Computed values

tetragonal K2CdGe2F12 (#82) was studied in r2SCAN, where its mass per unit volume equals 3.33 g/cm³ and its cohesion energy equals 4.00 eV/atom.
Within r2SCAN+rVV10, orthorhombic NaAuS (#63) (remark: without LO-TO splitting) is found to have a highest Γ-point phonon frequency of 347 1/cm.
Within PBEsol, Nb2B (Cmcm) is found to have a logarithmic average phonon frequency ω_log of 23.5 meV, a λL (clean limit) of 42 nm, a coherence length ξ of the defect-free superconductor of 789 nm and a λep⟨(ħω)²⟩ of 373 meV².
Within PBEsol, orthorhombic Nb3Re (#71) is found to have a magnetization M of 0.00 μB/atom.
Within r2SCAN+rVV10, orthorhombic tantalum dioxybromide (TaO2Br) (#63) (remark: or more) is found to have a heaviest principal electron mass of 50 m_e.
RbNaMg2F6 (Pmc21) was studied in r2SCAN, of the electrons alone, at long wavelengths, where its refr. index equals 1.418 and its birefringence Δn equals 0.005.
monoclinic gallium arsenate (GaAsO4) (#14) was studied in HSE06, where its theoretical electronic band gap equals 3.21 eV.
Within AMSET (r2SCAN's bands fitted to HSE06's, with spin-orbit coupling), triclinic potassium plumbite (K2PbO2) (#2) is found to have a hole mobility at 300 K (AMSET) of 2 cm²/(V s), a maximum p-type power factor at 300 K from AMSET of 4.7 μW/(cm K²), a thermoelectric power from AMSET for 10¹⁹ holes/cm³ at 300 K of 426 uV/K, an electrical conductivity σ computed with AMSET for 10¹⁹ cm⁻³ hole doping at 300 K of 3 S/cm, a peak p-type ZT at 300 K with an assumed lattice thermal conductivity of 0.13 and an AMSET hole mobility along the second-best axis at 300 K of 1 cm²/(V s).
Within HSE06, orthorhombic InGa2P4H3 (#36) is found to have a magnetization M of 0.00 μB/atom.
HgI2 (Pna21) was studied in r2SCAN+D4, where its theoretical EP at the smallest direct gap equals 1.56 eV and its theoretical absorption onset relative to the band gap equals 0.05 eV.
rhombohedral Tl2Pb(SeO4)2 (#166) was studied in r2SCAN+rVV10, where its magnetization M equals 0.00 μB/atom.
monoclinic KMn2SbSe (#12) was studied in r2SCAN+rVV10, where its electron DOS mass equals 2.04 m_e, its effective electron mass mn* in the direction of lowest mass equals 1.22 m_e, its heaviest principal electron mass equals 1.44 m_e, its splitting between the lowest and next conduction bands at the conduction band minimum equals 0.24 eV, its hole DOS mass equals 2.68 m_e and its effective hole mass mh* along the direction of smallest mass equals 0.24 m_e.
trigonal CrTeCl (#156) was studied in r2SCAN+rVV10, where its average electron effective mass equals 1.24 m_e.
Within HSE06, hexagonal ordered W0.5Mo0.5Te2 (#187) is found to have a theoretical minimum direct energy gap of 1.30 eV.
Within r2SCAN+rVV10, thallium indium disulfide-II (#166) is found to have a mass per unit volume of 6.69 g/cm³, an energy relative to competing phases of -41 meV/atom and a cohesion energy of 3.50 eV/atom.
Within a calculation of effective masses (r2SCAN on HSE06's structure, without spin-orbit coupling), orthorhombic silver selenide (Ag2Se) (#63) is found to have an effective hole mass mh* along the direction of smallest mass of 0.22 m_e, a mh* along the heaviest direction of 1.79 m_e, a VB1–VB2 splitting at the VBM of 0.46 eV, a minimum CB to CB+1 separation ΔE_min around the CBM of 0.22 eV, a closest approach in energy of the top valence band to the next lower band around the VBM of 0.27 eV and a larger of mean me* and mean mh* at the r²SCAN level of 0.50 m_e. When Ag2Se (P212121) is measured, the hole mass is 0.54 m_e.
Within r2SCAN, NaYSi2 (Amm2) is found to have a magnetization M of 0.00 μB/atom.
Within HSE06, tetragonal Ga2GeTe (#122) is found to have a theoretical minimum direct energy gap of 1.12 eV.
Within r2SCAN, orthorhombic LiAlP2S6 (#43) is found to have a mass per unit volume of 2.19 g/cm³, an energy relative to competing phases of 6 meV/atom and a cohesion energy of 3.73 eV/atom.
Within PBEsol, rhombohedral SrCaP (#160) is found to have a magnetization M of 0.00 μB/atom.
ilmenite CdTiO3 (R-3) was studied in r2SCAN with independent particles and HSE06's gap, where absorption reaches 1 per μm (remark: by direct transitions alone, 0.10 eV above the indirect gap), where its E(α = 1 μm⁻¹) equals 4.76 eV.
Within r2SCAN+rVV10, NbSiAs (P4/nmm) is found to have a volume of 16.1 A^3/atom. Measurements on NbSiAs (P4/nmm) find a volume of 16.04 Å³/atom (diffraction).
Within r2SCAN, monoclinic CsAuSe4 (#12) is found to have an electronic dielectric constant of 9.45.
Within PBEsol, harmonic, cubic HeCs2PdI6 (#225) (element: Cs) is found to have a lowest q = 0 optical phonon frequency ω calculated with PBEsol (imaginary frequencies given as negative) of 23 1/cm, a highest zone-centre vibrational frequency in PBEsol neglecting LO–TO splitting of 224 1/cm, a lowest phonon frequency at cell-doubling q-points (PBEsol, negative if imaginary) of 20 1/cm, a largest imaginary phonon frequency from PBEsol (shown as negative, 0 if none) of 0 1/cm, an ω_max (PBEsol phonons) of 224 1/cm and a mean vibrational frequency calculated with the PBEsol functional of 88 1/cm.